DFT (PBEsol) predicts that Pb1 Sr3 Te4 (space group P4/mmm) has a bulk elastic modulus of 38 GPa.
HSE06 hybrid DFT predicts that Ge1 In1 N2 Ti4 (space group P-6m2) has a computed bandgap energy of 0.00 eV.
DFT (PBEsol) gives a (1 0 0) slab of Br2 O1 Rb4 (space group I4/mmm) (5.4 Å film) a computed bandgap energy of 0.99 eV.
DFT (PBEsol) gives a (11-20) slab of La6 Nb1 O12 (space group R-3) (10.2 Å film) a workfunction of 4.05 eV.
HSEsol predicts that the (010) surface of Ca3Ni2Ga3 (space group C2/m) (6.1 Å film) has an electronic density of states near the Fermi level (within about 0.2 eV) of 0.395 states/eV per atom.
HSEsol predicts that a (1 0 0) slab of Ce2 Pb1 Pd2 (space group P4/mbm) (7.8 Å film) has a computed bandgap energy of 0.00 eV.
DFT (PBEsol) gives a slab model of the (10-10) surface of Al4 Fe3 Mn2 (about 14 Å thick (on the ordered crystal's own axes), with Ga for the outermost Al) a workfunction of 4.34 eV.
Experiment gives bulk Ca1 Sb2 Zn2 (P-3m1) a band gap of 0.26 eV (polycrystal, thermal gap from the Seebeck maximum). DFT (PBEsol) gives a (1 1 0) slab of Ca1 Sb2 Zn2 (space group Amm2) (12.2 Å film) (remark: doubtful: the cells may differ in a second way, such as a distortion that only some of them made, so their differences needn't come from the stated change) a computed bandgap energy of 0.51 eV.
DFT (PBEsol) predicts that the (110) surface of Mn2Fe3Pd3Ni2 (space group P4mm) (5.7 Å film) (remark: not the ground state) has an electronic density of states near the Fermi level (within about 0.2 eV) of 0.747 states/eV per atom and a maximum local spin moment of 4.207 μB.
DFT (PBEsol) gives Mg1 S1 Te3 Zn3 (space group Amm2) an isotropic shear modulus μ (Hill approximation) of 19.52 GPa, a Young's modulus (Voigt–Reuss–Hill average) of 51.70 GPa, a Poisson's ratio from the Hill-averaged bulk and shear moduli of 0.325, a speed of sound (longitudinal, polycrystalline) of 3.912 km s⁻¹, a speed of sound (shear waves, polycrystal) of 1.994 km s⁻¹ and an elastic Debye temperature θ<sub>D</sub> of 222.1 K.
r2SCAN meta-GGA predicts that a (10-11) slab of Cu7 Nb6 (space group R-3m) (8.4 Å film) has a mean nearest-neighbor separation of 2.528 Å, a slab thickness between the outermost nuclei of 7.614 Å and a separation of the closest pair of atoms of 2.436 Å.
HSEsol predicts that a (0 1 0) slab of Hg2 S3 Zn1 (space group Cmc2<sub>1</sub>) (10.5 Å film) has a VBM depth below vacuum of 6.27 eV.
DFT (PBEsol) predicts that a (0001) slab of Mo2 Ta1 W2 (space group R-3m) (13.7 Å film) has a surface energy σ of 3.40 J/m².
r2SCAN meta-GGA predicts that a v<sub>Se</sub><sup>0</sup> center in As3 Sc10 Se3 (space group P-62m) (32-atom cell, from the pure elements) has a formation energy E<sub>f</sub> of 4.52 eV.
r2SCAN meta-GGA gives a (1 1 0) slab of Co1 Mn1 Ru1 V1 (space group F-43m) (6.2 Å film) (remark: doubtful) a net magnetization of 1.04 μB per atom.
HSE06 hybrid DFT predicts that a Cr<sub>Mo</sub><sup>0</sup> center in C1 Cr1 Mo1 (space group P3m1) (27-atom cell, from the pure elements) (remark: doubtful: it includes the strain energy of another functional's geometry) has a formation energy E<sub>f</sub> of 1.37 eV.
DFT (PBEsol) predicts that the (010) surface of Li3OsO4 (space group C2/m) (5.8 Å film) (remark: not the ground state) has an electronic density of states near the Fermi level (within about 0.2 eV) of 0.388 states/eV per atom and a spin polarization near the Fermi level of -14.10 %.
r2SCAN+D3(BJ)-ATM predicts that a (11-20) slab of Ga2 Pd1 Sc4 Zn1 (space group R-3m) (11.7 Å film) has a surface energy σ of 1.52 J/m².
DFT (PBEsol) gives Cl4 Sr1 Zn1 (space group I4<sub>1</sub>/a) a computed bandgap energy of 4.41 eV.
DFT (PBEsol) predicts that the (001) surface of Pd8AuIn2 (space group C2/m) (18.1 Å film) has a surface energy σ of 1.63 J/m².
DFT (PBEsol) predicts that Cd2 Co6 Si3 Zn1 (space group Cmmm) (remark: doubtful: it relaxed to a cell whose proportions differ from the given one's by over 8%) has a speed of sound (longitudinal, polycrystalline) of 6.014 km s⁻¹, a speed of sound (shear waves, polycrystal) of 3.285 km s⁻¹ and an elastic Debye temperature θ<sub>D</sub> of 479.4 K.
DFT (PBEsol) predicts that the (100) surface of MnAu2Ag (space group I-4m2) (4.0 Å film) has a surface energy σ of 1.34 J/m².
r2SCAN meta-GGA gives Zr2CoNiGe2 (space group Pmc21) an electronic density of states near the Fermi level (within about 0.4 eV) of 0.629 states/eV per atom.
r2SCAN meta-GGA gives a v<sub>Ti</sub><sup>0</sup> center (6-fold site) in Nb3 Si4 Ti3 (space group Amm2) (30-atom cell, from the pure elements) a formation energy E<sub>f</sub> of 3.96 eV.
r2SCAN meta-GGA gives a Ti<sub>Ta</sub> center in theta-TaN (1 in 18) an energy of substitution of -0.57 eV.
DFT (PBEsol) gives a Bi<sub>Sn</sub> center in Ir1 Sn2 (space group Fm-3m) (1 in 16) an electronic density of states near the Fermi level (within about 0.4 eV) of 0.434 states/eV per atom.
HISS predicts that the (10-10) surface of Mg2MnNi3 (space group P63/mmc) (12.7 Å film) (remark: doubtful) has a workfunction of 3.87 eV.
PET-OMat-S+D3(BJ) (machine-learned potential) predicts that As3 Ga3 In2 Sb2 (space group Imm2) has a formation energy from the elements of -0.13 eV atom⁻¹.
DFT (PBEsol) gives Se3 Sn2 (space group Pnma) a computed minimum direct band gap of 0.449 eV.
r2SCAN meta-GGA predicts that a slab model of the (0001) surface of Cr2 Mn1 (about 12 Å thick ({111} on the underlying cubic axes), with W for the outermost Cr) (remark: doubtful) has an electronic density of states near the Fermi level (within about 0.2 eV) of 0.581 states/eV per atom, a spin polarization near the Fermi level of 58.94 % and a maximum local spin moment of 3.072 μB.
DFT (PBEsol) gives a La<sub>K</sub><sup>0</sup> center (site 1 of 2) in I6 K2 La1 Rb1 (space group R3) (30-atom cell, from the pure elements) a formation energy E<sub>f</sub> of 1.86 eV.
Measurements on undoped Mg2SiO4 (forsterite, Pnma) find a band gap of 8.7 eV (300 K, normal-incidence specular reflectance). HSE06 hybrid DFT gives a Zr<sub>Mg</sub> center in ringwoodite (Mg<sub>2</sub>SiO<sub>4</sub>) (1 in 8) a computed maximum bandgap in the neighbourhood of the Fermi energy of 4.793 eV and a computed energy separation between the highest filled and lowest empty states of 1.768 eV.